Calculated properties

Calculations on lithium indium telluride (LiInTe<sub>2</sub>) (P-3m1) with WC yield a calculated energy band gap of 0.16 eV. Measurements on LiInTe2 (tetragonal, I-42d) find a band gap of 1.5 eV (direct). With HSE06, we obtain for Ga<sub>3</sub>Cd<sub>2</sub>LiSc<sub>6</sub> (Immm) a calculated energy band gap of 0.00 eV. With GW (G₀W₀@r2SCAN), we obtain for InAsSSe3 (P1) a calculated energy band gap of 1.88 eV. Calculations on Zr<sub>2</sub>NbC (Cmcm) (+3% (010) biaxial strain, out-of-plane dimension fixed) with HSE06 yield a calculated energy band gap of 0.00 eV. Calculations on Sr<sub>2</sub>Sb<sub>2</sub>O<sub>2</sub>S<sub>3</sub> (C2/m) with evGW0@r2SCAN yield a calculated energy band gap of 1.97 eV. Measurements on Sr2Sb2O2S3 (P21/c) find a band gap of 2.44 eV (powder, diffuse reflectance). With HISS, we obtain for Mg3GaN (Pm-3m) a calculated energy band gap of 0.00 eV. Calculations on VZr<sub>2</sub>B<sub>4</sub> (Immm) ((001)-plane biaxial strain: -1.2%) with HSE06 yield a calculated energy band gap of 0.00 eV. Calculations on AuSrSb (Amm2) with r2SCAN yield a calculated energy band gap of 0.00 eV. Calculations on SnSi3O8 (P-4) with HISS yield a calculated energy band gap of 6.91 eV. Calculations on Au<sub>2</sub>Ta (P6<sub>3</sub>/mmc) with HSE06 yield a calculated energy band gap of 0.00 eV. Calculations on Zr4S5Se3 (Pm) with GFN1-xTB (tight binding) (remark: doubtful: it relaxed to a cell whose proportions differ from the given one's by over 8%) yield a calculated energy band gap of 0.19 eV. With HSE06, we obtain for AlGa<sub>3</sub>PAs<sub>3</sub> (Pmm2) ((001)-plane biaxial strain: +0.5%) a calculated energy band gap of 1.90 eV.